First-principles data

- K3TbBr6 (P2_1/c): HSE06 (remark: 4f levels left out) theoretical smallest direct gap 5.85 eV
- Sc4C2SCl (R-3m): r2SCAN Wulff-averaged surface energy 0.88 J/m2, fraction of the Wulff shape covered by the predominant {hkl} family 55 %, degree of flatness of the equilibrium particle shape 2.03, elongation of the equilibrium crystal shape 1, degree of sphericity of the equilibrium crystal habit 0.79, formation energy of a 5-nanometer particle -1.361 eV atom⁻¹
- Os3B4 (P6_3/mmc), (10-12) surface: r2SCAN work function 5.12 eV
- MoO2 (Pnma): r2SCAN ρ 6.57 g/cc, decomposition energy ΔEd (compound minus competing phases) 6 meV/atom, cohesive energy Ec 5.87 eV atom⁻¹ [lab value: MoO2 (P21/c): cohesive energy = 6.03 eV per atom (heats of formation); MoO2 (monoclinic (distorted rutile), P21/c): density = 6.5 g/cm³]
- ZnNb35O36 (Pmmm): r2SCAN theoretical E_gap 0.00 eV
- BaInGeF (P4/nmm), (1 0 0) surface: r2SCAN+rVV10 surface formation energy 0.75 J/m2
- Zr3WC4 (Cmmm), (0 2 1) surface: r2SCAN surface formation energy 1.48 J/m2
- Ta2Te2O11 (C2/c): r2SCAN ΔHf -1.94 eV atom⁻¹
- KPdNb7O19 (Pc), (0 0 1) surface: r2SCAN surface formation energy 1.00 J/m2
- Zn8Al7GeSiP7S8 (R3m): r2SCANh theoretical E_gap 1.12 eV
- gallium(II) oxide (P-6m2): DD-r2SCANH with spin-orbit coupling minimum direct energy gap less the fundamental gap with the dielectric-dependent hybrid DD-r²SCANH 0.15 eV
- Pt4AgAu (C2/m), (0 0 1) surface: r2SCAN work function 4.94 eV
- Al13O9 (Pmc21): r2SCAN+rVV10 modulus of rigidity 37 GPa, Young's modulus 95 GPa
- Sr3AlN3 (P6_3/m): HSE06 theoretical smallest direct gap 1.41 eV, bandgap calculated with spin–orbit coupling (SOC) 1.37 eV
- Cs3ZrNbAs4 (P2_12_12_1): HSE06 theoretical E_gap 0.94 eV
- ScZrSi3Cl (Cmcm): r2SCAN modulus of rigidity 50 GPa, Young's modulus 116 GPa
- cubic BaFeO3: r2SCAN Wulff-averaged surface energy 0.66 J/m2, fraction of the Wulff shape covered by the predominant {hkl} family 99 %, degree of flatness of the equilibrium particle shape 1, elongation of the equilibrium crystal shape 1, degree of sphericity of the equilibrium crystal habit 0.95, formation energy of a 5-nanometer particle -2.132 eV atom⁻¹
- FeCo2 (P4/mmm): r2SCAN ρ 8.54 g/cc, decomposition energy ΔEd (compound minus competing phases) 11 meV/atom, cohesive energy Ec 4.84 eV atom⁻¹, DOS at the Fermi level 0.72 per eV per atom
- LaPaC2 (R-3m): r2SCAN+rVV10 magnetic moment per atom 0.00 μ_B/atom
- NaLaTa2O7 (Imma): r2SCAN atomic volume 13.3 A^3/atom
- Ti2AuN (P6_3/mmc), no spin: r2SCAN ΔHf -1.23 eV atom⁻¹
- zinc antimony nitride (Imm2): r2SCAN+rVV10 B0 153 GPa
- K2V(PO4)2 (P-3): r2SCAN+U atomic volume 14.6 A^3/atom [lab value: K2V(PO4)2 (P4bm): volume = 14.28 Å³/atom (diffraction)]
- Ti8Ta4Sn5C8 (P-6m2), (0001) surface, slab: large: RPBE DFT (RPBE) adsorption energy for H* 0.30 eV